Simulation summary

SevenNet-l3i5+D3(BJ) (machine-learned potential) predicts that Cu2InAlSe4 (space group I-4, #82) (under biaxial strain of -0.75% in the (001) plane) has an atomic volume of 22.7 Å³/atom. When NaAlSe2 (C2/c) is measured, the volume is 24.88 Å³/atom (diffraction). MACE-MPA-0 (machine-learned potential) gives NaAlSe2 (space group C2, #5) an atomic volume of 36.8 Å³/atom. rev-vdW-DF2 predicts that Rb2NaIrF6 (space group Fm-3m) has a calculated lowest direct bandgap of 2.178 eV. PET-OMat-S (machine-learned potential) gives BaNiO2 (space group Cmcm) (remark: without LO-TO splitting) an ω_max(Γ) of 540 cm⁻¹. DFT (r2SCAN) predicts that InAl2N3 (space group P-3m1, #164) (at a pressure of 3 GPa) has a lattice parameter a of 2.989 Å, a length of lattice vector c of 7.425 Å, a density of 6.094 g/cm³, an avg. NN distance r_NN of 2.087 Å, a shortest In–X distance (X in the first shell) of 2.259 Å and a maximum distance from In to its first-shell neighbors of 2.259 Å. PET-OMAD-S (machine-learned potential) gives Zn5S2Te3 (space group I-4m2) an atomic volume of 24.2 Å³/atom. hybrid DFT (HSE06) gives Al5PSb4 (space group R3m) a calculated lowest direct bandgap of 0.931 eV. GLLB-SC gives MgPbP2 (space group I-42d) a calculated band-gap energy of 1.21 eV. DFT (r2SCAN) gives Zr3Te (space group Pm-3m, #221) (lattice parameters set to Ti3Te values) (remark: doubtful) a Fermi velocity averaged over the Fermi surface of 4.397 10⁵ m/s. hybrid DFT (HSE06) predicts that ordered Si0.5Ge0.125Sn0.375 (space group P2, #3) (uniaxially strained by +2.4% along [001]) (remark: doubtful) has a calculated lowest direct bandgap of 0.205 eV. DFT (LDA) predicts that CsIF (space group I4/mmm, #139) has a calculated band-gap energy of 1.80 eV. optPBE-vdW predicts that CoZn (space group Pm-3m, #221) (remark: doubtful) has a highest spin moment of any atom of 0.661 μB. DFT (r2SCAN) gives KZrSbO5 (space group C2/c) a lowest optical phonon frequency at Γ (imaginary shown as negative) of 61.71 cm⁻¹, an average electronic part of the relative permittivity of 3.543 and a long-wavelength index of refraction (isotropic average) of 1.882. In the lab, ZnO (P63mc) shows a band gap of 3.2 eV (bulk). HISS gives zinc oxide (space group I4/m, #87) a calculated band-gap energy of 3.67 eV. DFT-PBEsol gives CuGeSbTe (space group R3m) (+1.2% shear strain between [0001] and [11-20]) a density of states N(E) averaged over approximately E_F ± 0.2 eV of 0.205 states/eV per atom, a Fermi velocity averaged over the Fermi surface of 5.230 10⁵ m/s, an E(ε) − E(0) of 0.260 meV per atom and a shear stress τ of 0.260 GPa. DFT (r2SCAN) gives ZnPdAu6 (space group I4/mmm, #139) an atomic volume of 16.7 Å³/atom. PET-MAD-S 1.6 (machine-learned potential) predicts that Mg3TaRh4 (space group R-3m, #166) has an atomic volume of 15.0 Å³/atom. hybrid DFT (HSE06) predicts that BaAgSeF (space group P4/nmm, #129) (uniaxially strained by +2% along [100]) has an atomic volume of 22.8 Å³/atom. DFT-PBEsol gives PbSnSeTe (space group R-3m, #166) an atomic volume of 29.7 Å³/atom. SevenNet-l3i5 (machine-learned potential) predicts that NiSnSb (space group Pmn21, #31) (remark: doubtful: it relaxed to a cell whose proportions differ from the given one's by over 8%) has a lowest optical phonon frequency at Γ (imaginary shown as negative) of 57.34 cm⁻¹. BEEF-vdW predicts that MgBeGe2As4 (space group I-4, #82) has an atomic volume of 23.2 Å³/atom. AM05 predicts that TaTiGe2Si2 (space group Amm2, #38) (remark: doubtful: it includes the strain energy of another functional's geometry) has a ΔH_f of -0.40 eV per atom. DFT (LDA) gives Ca2ScSe3 (space group Immm, #71) a calculated band-gap energy of 0.00 eV. optB88-vdW gives WAlS4 (space group Cmmm, #65) ([100]–[001] shear strain: +3.6%) a density of states N(E) averaged over approximately E_F ± 0.2 eV of 0.602 states/eV per atom, an E(ε) − E(0) of 4.800 meV per atom and a shear stress τ of 2.200 GPa. As measured, TiS2 (1T, P-3m1) has a band gap of 0.17 eV. GFN1-xTB (tight binding) gives TiS2 (space group P42/mnm) (remark: doubtful: it relaxed to a cell whose proportions differ from the given one's by over 8%) a calculated band-gap energy of 0.18 eV. DFT-PBEsol gives Hf2NbV5S12 (space group P1) (+2.4% biaxial strain in the (001) plane) an atomic volume of 19.4 Å³/atom. GFN1-xTB (tight binding) gives ordered Ge0.125Si0.875 (space group P-43m, #215) an atomic volume of 22.3 Å³/atom. DFT (r2SCAN) gives InGa2P3 (space group P63mc, #186) a ΔH_f of -0.43 eV per atom. hybrid DFT (HSE06) gives RbKCu2O2 (space group Amm2) a density of 3.376 g/cm³, an avg. NN distance r_NN of 2.137 Å, a mean separation ⟨d⟩ between potassium and its 2 closest neighbors of 2.770 Å and a mean separation ⟨d⟩ between rubidium and its 2 closest neighbors of 2.774 Å. HSE12s gives MoPt2Au (space group P4/mmm) an atomic volume of 15.6 Å³/atom. OFR2 predicts that V5Mo2 (space group I4/mmm) (on the lattice of Ta5Mo2) has a density of states N(E) averaged over approximately E_F ± 0.2 eV of 1.702 states/eV per atom. SevenNet-0 (machine-learned potential) predicts that AlB2P2As (space group Imm2, #44) (remark: without LO-TO splitting) has an ω_max(Γ) of 640 cm⁻¹.